At the r²SCAN level, FeZnBaKO<sub>4</sub> (space group P-1) shows a volumetric mass density of 4.76 g/cm3, a decomposition energy (negative if stable) of 65 meV atom⁻¹ and a cohesive energy of the solid of 4.52 eV/atom.
According to r²SCAN+rVV10, P<sub>3</sub>O<sub>7</sub> (100) (space group Pnma) has an ionization potential of 7.56 eV.
At the HSE06 level, BeAlO<sub>5</sub>P (space group Pnma) shows a theoretical lowest direct bandgap of 8.12 eV, a volumetric mass density of 3.23 g/cm3 and a decomposition energy (negative if stable) of 60 meV atom⁻¹.
At the r²SCAN level, FeMn<sub>5</sub> (space group C2/m) shows a shear modulus μ of 55 GPa and an elastic modulus of 136 GPa.
At the rev-vdW-DF2 level, LiSn2As2 (space group R-3m) shows an average volume per atom of 23.9 Å³ per atom.
At the r²SCAN level, GaV<sub>5</sub>Ti<sub>2</sub> (space group Fm-3m) shows a volumetric mass density of 5.88 g/cm3, a decomposition energy (negative if stable) of 71 meV atom⁻¹, a cohesive energy of the solid of 4.55 eV/atom and a density of states at the Fermi energy of 0.75 per eV per atom.
According to r²SCAN+U, CrMoF6 (space group R-3) has a bulk modulus K of 32 GPa.
According to PET-MAD, harmonic, on a structure that the potential relaxed and DFT didn't, NbSnSrN<sub>3</sub> (space group Pbcn) has a frequency of the softest zone-centre optic mode with a machine-learning interatomic potential (negative when imaginary) of 19 1/cm, a highest Γ-point phonon frequency without LO-TO splitting (machine-learning potential) of 860 1/cm, a minimum phonon frequency over cell-doubling q-points with a machine-learned interatomic potential (negative values denote imaginary frequencies) of 13 1/cm, a wavenumber of the largest imaginary mode from a machine-learned force field (written as negative, 0 if absent) of 0 1/cm, a highest phonon wavenumber calculated with a machine-learning force field of 864 1/cm and a mean phonon frequency ⟨ω⟩ (MLIP) of 310 1/cm.
At the r²SCAN level, the (111) surface of KCo2Te2 (space group Cmcm) shows a surface energy σ of 0.21 J m⁻².
According to r²SCAN+rVV10, BiPbO<sub>2</sub>Br (space group I4mm) has an average volume per atom of 20.2 Å³ per atom.
According to PBEsol, VTi<sub>2</sub>NaN<sub>4</sub> (space group R-3m) has a total magnetic moment per atom of 0.00 Bohr magnetons per atom.
According to r²SCAN, InMoO3 (space group R3c) has a theoretical lowest direct bandgap of 0.82 eV.
At the HSE06 level, SrTcO3 (space group Pnma) shows a maximum on-site magnetic moment of 1.61 Bohr magnetons, a spontaneous magnetization of 0.00 T and an energy by which FM order is favored over the best competing order of -298.1 meV per magnetic atom. Experimentally, SrTcO3 (Pnma) has an ordered moment of 1.9 μB (perovskite, powder, for Tc, earlier experiment).
At the r²SCAN level, IrTi<sub>4</sub>N<sub>3</sub> (space group P6<sub>3</sub>/mmc) shows a shear modulus μ of 114 GPa and an elastic modulus of 300 GPa.
At the r²SCAN+U level, SrMnWO6 (space group P312) shows a volumetric mass density of 5.84 g/cm3 and a decomposition energy (negative if stable) of 39 meV atom⁻¹.
According to vdW-DF-cx, La<sub>2</sub>NI<sub>3</sub> (space group Cmme) has a total magnetic moment per atom of 0.00 Bohr magnetons per atom.
At the r²SCAN+rVV10 level, VCu<sub>3</sub>S<sub>3</sub> (space group C2/m) shows an average volume per atom of 15.9 Å³ per atom.
At the r²SCAN level, Y<sub>4</sub>B<sub>3</sub> (space group P-31m) shows a theoretical VBM–CBM gap of 0.00 eV.
According to r²SCAN, Mn4Si3 (space group P-31m) has a volumetric mass density of 5.81 g/cm3, a decomposition energy (negative if stable) of 85 meV atom⁻¹, a cohesive energy of the solid of 4.12 eV/atom and a density of states at the Fermi energy of 0.43 per eV per atom.
At the r²SCAN level, LaGe (space group P2<sub>1</sub>/c) (no spin) shows a ΔH<sub>f</sub> of -0.88 eV/atom.
At the r²SCAN level, Ta4CoN2 (space group Cmcm) shows a bulk modulus K of 288 GPa.
At the UppASD on a fit to orders in HSE06 level, Fe<sub>2</sub>CuO<sub>2</sub>F<sub>4</sub> (space group P4<sub>2</sub>/mnm) (couplings: orders-hse06, transition: Néel, kelvin: 300) shows a maximum spin-wave frequency at 300 K of 29.7 THz, a linewidth of the highest spin-wave mode at T = 300 K of 9.6 THz and an antiferromagnetic ordering temperature T_N taken for the spin dynamics of 374 K.
According to r²SCAN, rock-salt TiN (space group Fm-3m) has a volumetric mass density of 5.42 g/cm3, a cohesive energy of the solid of 6.67 eV/atom and a density of states at the Fermi energy of 0.41 per eV per atom. In the lab, TiN (Fm-3m) shows a density of 5.4 g/cm³ (cubic (fcc)) and a cohesive energy of 6.7 eV per atom (rock-salt).
According to r²SCAN, La2ScNiPt2C4 (space group Pmm2) has a ΔH<sub>f</sub> of -0.53 eV/atom.
At the PBEsol level, Mg2Co6C (space group Fm-3m) shows a maximum on-site magnetic moment of 0.96 Bohr magnetons, a spontaneous magnetization of 0.69 T, a magnitude of the spin polarisation P at the Fermi energy of 89 % and an energy by which FM order is favored over the best competing order of 17 meV per magnetic atom.
According to r²SCAN, PdMn<sub>3</sub> (0001) (space group P6<sub>3</sub>/mmc) has a surface energy σ of 1.52 J m⁻².
According to r²SCAN+rVV10, Pt<sub>3</sub>PdMn<sub>4</sub> (101) (space group I4/mmm) has a surface energy σ of 2.04 J m⁻².
At the r²SCAN+rVV10 level, TiGaSbO<sub>6</sub> (space group Imm2) shows a ΔH<sub>f</sub> of -2.38 eV/atom.
According to r²SCAN, Ta<sub>2</sub>ZrO<sub>7</sub> (space group Cm) has an average volume per atom of 14.2 Å³ per atom.
At the r²SCAN level, the (0001) surface of HfNbMn3Fe (space group P63mc) shows a surface energy σ of 2.33 J m⁻².
At the r²SCAN level, Mg3V2O8 (space group Cmce) shows a bulk modulus K of 120 GPa.
According to r²SCAN+rVV10, RbBC<sub>8</sub> (space group P-6) has a ΔH<sub>f</sub> of -0.09 eV/atom.